| crystal | case | functional | average volume per atom [Å³ per atom] | expt. |
|---|---|---|---|---|
| rocksalt vanadium(IV) carbide | biaxial ε$_{∥}$ = +0.8%, (001) plane | r2SCAN | 9 | unstrained VC (Fm-3m): volume = 9.14 Å³/atom (diffraction) |